First-principles data

Formula	Symmetry	Case	observed	Functional	Remark	Result
Cs2AgBiCl6 double perovskite	-	point defect Si_{Bi}, on 1 of 4 sublattice sites	undoped Cs2AgBiCl6 (cubic double perovskite, Fm-3m): band gap 2.77 eV (powder, optical absorption)	HSEsol	-	calculated largest spacing between adjacent energy levels near the Fermi level 2.613 eV; calculated electronic gap between occupied and empty levels 0.000 eV; net spin magnetisation per cell 0.992 μB; maximum spin magnetic moment on a single atom 0.262 μB
Mg2CdZnTe4	P3m1	-	-	HSE06@PBE	-	calculated largest spacing between adjacent energy levels near the Fermi level 1.956 eV; calculated electronic gap between occupied and empty levels 1.956 eV
B1 CsF	-	-	band gap 9.8 eV (rock salt, mostly low-temperature values)	HSE06@PBE	-	calculated largest spacing between adjacent energy levels near the Fermi level 7.373 eV; calculated electronic gap between occupied and empty levels 7.373 eV
SnGe2SiO8	Pmmm	neutral O vacancy (next to 1 Si), 36-atom cell	-	PBE	-	calculated largest spacing between adjacent energy levels near the Fermi level 1.475 eV; calculated electronic gap between occupied and empty levels 1.475 eV
ZrTi3O8	Cmmm	-	-	r²SCAN	-	calculated largest spacing between adjacent energy levels near the Fermi level 2.334 eV; calculated electronic gap between occupied and empty levels 2.334 eV
ordered Hf0.5Zr0.5Cl4	P1	point defect S_{Cl} (site 4 of 4), on 1 of 24 sublattice sites	-	PBEsol	-	calculated largest spacing between adjacent energy levels near the Fermi level 2.392 eV; calculated electronic gap between occupied and empty levels 0.700 eV
Ga4TeSe2S	P3m1	-	-	PBEsol+D3(BJ)	-	calculated largest spacing between adjacent energy levels near the Fermi level 0.295 eV; calculated electronic gap between occupied and empty levels 0.295 eV
hexagonal GeO2	-	neutral point defect Vac_{Ge}, calculated in a cell of 27 atoms	undoped GeO2 (hexagonal, quartz type, P3121): band gap 6.6 eV	HSE06@PBE	doubtful	calculated largest spacing between adjacent energy levels near the Fermi level 2.113 eV
GaAlB4N6	Cm	Pb substituting for Al, 1 in 6	-	r2SCAN+rVV10	-	calculated largest spacing between adjacent energy levels near the Fermi level 1.945 eV; calculated electronic gap between occupied and empty levels 0.574 eV
HfTiS4	-	sheet	-	HSE06	-	calculated largest spacing between adjacent energy levels near the Fermi level 1.284 eV; calculated electronic gap between occupied and empty levels 1.284 eV
PtPdSe2S2	P-1	neutral point defect Pt_{Se} (next to 2 Pd and 1 Se), calculated in a cell of 24 atoms	-	TPSS	-	calculated largest spacing between adjacent energy levels near the Fermi level 0.396 eV; calculated electronic gap between occupied and empty levels 0.396 eV
Ba3SiO5	I4/mcm	Sb substituting for Si, 1 in 4	-	r²SCAN	-	calculated largest spacing between adjacent energy levels near the Fermi level 1.520 eV; calculated electronic gap between occupied and empty levels 1.092 eV
InGaS3	R3c	-	InGaS3 (P61): band gap 2.73 eV (imaging spectroscopic ellipsometry)	HSE06	-	calculated largest spacing between adjacent energy levels near the Fermi level 1.439 eV; calculated electronic gap between occupied and empty levels 1.439 eV
Li3NbS4	P-43m	-	-	PBE	-	calculated largest spacing between adjacent energy levels near the Fermi level 2.812 eV; calculated electronic gap between occupied and empty levels 2.812 eV
Sn2Ge2SSe3	Pm	point defect Tl_{Sn} (site 1 of 4), 12.5% Tl doping	-	rVV10	-	calculated largest spacing between adjacent energy levels near the Fermi level 0.556 eV; calculated electronic gap between occupied and empty levels 0.000 eV
Ge9Si5	Cm	neutral point defect Si_{Ge} (site 7 of 9), calculated in a cell of 42 atoms	-	GFN1-xTB (tight binding)	-	calculated largest spacing between adjacent energy levels near the Fermi level 0.225 eV; calculated electronic gap between occupied and empty levels 0.225 eV